* ZnNiLaGe (space group R3m, rhombohedral): HSE12+SOC density of electronic states g(E) within roughly 0.2 eV on either side of the Fermi level 0.421 states/eV per atom, average Fermi velocity 5.636 10⁵ m/s
* Sn2CdPbSb4 (space group I-4, tetragonal), (001)-plane biaxial strain: +1.6%: r²SCAN+rVV10 density of electronic states g(E) within roughly 0.2 eV on either side of the Fermi level 0.304 states/eV per atom, strain-induced change in total energy 1.426 meV atom⁻¹, avg. in-plane stress (+ = tension) 0.372 GPa
* NiCuMo2 (space group Pmm2, orthorhombic), with the lattice vectors of Mo2IrNi: optB86b-vdW density of electronic states g(E) within roughly 0.2 eV on either side of the Fermi level 0.854 states/eV per atom, average Fermi velocity 3.036 10⁵ m/s
* AlCaLa2 (space group P4/mmm, tetragonal): hybrid DFT (HSE06) density of electronic states g(E) within roughly 0.2 eV on either side of the Fermi level 1.006 states/eV per atom, average Fermi velocity 2.392 10⁵ m/s
* manganese monogermanide (MnGe) (space group P6/mmm, hexagonal): HISS density of electronic states g(E) within roughly 0.2 eV on either side of the Fermi level 0.277 states/eV per atom, near-EF spin polarization 7.34 %, largest on-site spin moment 4.284 μB [experiment: MnGe (B20 cubic, P213): ordered moment 1.83 μB (for Mn, 10 K, neutron powder diffraction)]
* Ba2Zn2SiIn (space group P-6m2): mBEEF density of electronic states g(E) within roughly 0.2 eV on either side of the Fermi level 0.489 states/eV per atom
* barium disilicide (BaSi2) (space group P6/mmm, hexagonal), +1% strain along [11-20], no Poisson relaxation: DFT-PBEsol density of electronic states g(E) within roughly 0.2 eV on either side of the Fermi level 0.592 states/eV per atom, average Fermi velocity 5.454 10⁵ m/s, strain-induced change in total energy 0.750 meV atom⁻¹, tension-positive uniaxial stress 0.704 GPa
* Cd4ScZr3 (space group I4mm, tetragonal), with the lattice vectors of Zr3ScAu4: DFT-PBEsol density of electronic states g(E) within roughly 0.2 eV on either side of the Fermi level 0.582 states/eV per atom
* Sc2PN (space group P4/mmm), at 3 GPa: hybrid DFT (HSE06) density of electronic states g(E) within roughly 0.2 eV on either side of the Fermi level 0.039 states/eV per atom
* CoNi (space group R-3m): DFT (LDA) density of electronic states g(E) within roughly 0.2 eV on either side of the Fermi level 1.051 states/eV per atom, average Fermi velocity 3.489 10⁵ m/s, near-EF spin polarization -66.09 %, largest on-site spin moment 1.476 μB [experiment: CoNi (Fm-3m): ordered moment 1.8 μB (for Co, neutron diffraction)]
* Ga2Mg6N (space group Fm-3m, cubic): MS2 density of electronic states g(E) within roughly 0.2 eV on either side of the Fermi level 0.428 states/eV per atom
* PbAg2SrGe (space group Imm2, orthorhombic), with the lattice vectors of SrAg2GaGe: DFT (r2SCAN) density of electronic states g(E) within roughly 0.2 eV on either side of the Fermi level 0.292 states/eV per atom
* NiRh2ZnC (space group P4/mmm, tetragonal): WC density of electronic states g(E) within roughly 0.2 eV on either side of the Fermi level 0.263 states/eV per atom
* Ga2IrRuLu (space group I-4m2, tetragonal), with the lattice vectors of LaRuIrGa2: r²SCAN+SOC density of electronic states g(E) within roughly 0.2 eV on either side of the Fermi level 0.325 states/eV per atom
* NiAu2Zn (space group P4/mmm): DFT-PBEsol density of electronic states g(E) within roughly 0.2 eV on either side of the Fermi level 0.281 states/eV per atom, average Fermi velocity 5.082 10⁵ m/s, G_Hill 52.69 GPa, aggregate Young's modulus Y (VRH) 143.4 GPa, single-crystal elastic constant C11 232.4 GPa, single-crystal elastic constant C12 135.7 GPa
* ZnCu2Ti3 (space group P4/mmm, tetragonal): r²SCAN+SOC density of electronic states g(E) within roughly 0.2 eV on either side of the Fermi level 0.616 states/eV per atom, largest on-site spin moment 0.678 μB, largest magnitude of the atomic orbital moment μL 0.005 μB
* Ru3Nb2Y (space group P4/mmm, tetragonal): hybrid DFT (HSE06) density of electronic states g(E) within roughly 0.2 eV on either side of the Fermi level 0.704 states/eV per atom
* WTa2SiC4 (space group P3m1, trigonal): DFT (r2SCAN) density of electronic states g(E) within roughly 0.2 eV on either side of the Fermi level 0.457 states/eV per atom
* Al2RuPt (space group Fm-3m, cubic): DFT-PBEsol density of electronic states g(E) within roughly 0.2 eV on either side of the Fermi level 0.302 states/eV per atom, average Fermi velocity 4.694 10⁵ m/s, G_Hill 95.20 GPa, aggregate Young's modulus Y (VRH) 249.6 GPa, single-crystal elastic constant C11 306.4 GPa, single-crystal elastic constant C12 176.6 GPa
* ordered ScTe0.5S0.5 (space group R3m, rhombohedral), (11-20)-plane biaxial strain: +2%: vdW-DF (remark: doubtful: the average over energy may be far from the value at the Fermi level itself, and can even change the other way) density of electronic states g(E) within roughly 0.2 eV on either side of the Fermi level 0.299 states/eV per atom
* Co2RuFeZr2Sc2 (space group I4mm, tetragonal), (001)-plane biaxial strain: +2.4%: AM05 density of electronic states g(E) within roughly 0.2 eV on either side of the Fermi level 0.430 states/eV per atom, strain-induced change in total energy 17.38 meV atom⁻¹, avg. in-plane stress (+ = tension) 7.476 GPa
* Ga2TaTi3N2 (space group P3m1, trigonal): rev-vdW-DF2 density of electronic states g(E) within roughly 0.2 eV on either side of the Fermi level 0.466 states/eV per atom
* AgAu4Ni (space group P4/mmm, tetragonal), shear strain of +4.5% between the [100] and [001] directions: AM05 density of electronic states g(E) within roughly 0.2 eV on either side of the Fermi level 0.485 states/eV per atom
* W3Ta2CN4 (space group P-6m2, hexagonal), with the lattice vectors of Ta2Nb3CN4: DFT (LDA) density of electronic states g(E) within roughly 0.2 eV on either side of the Fermi level 0.431 states/eV per atom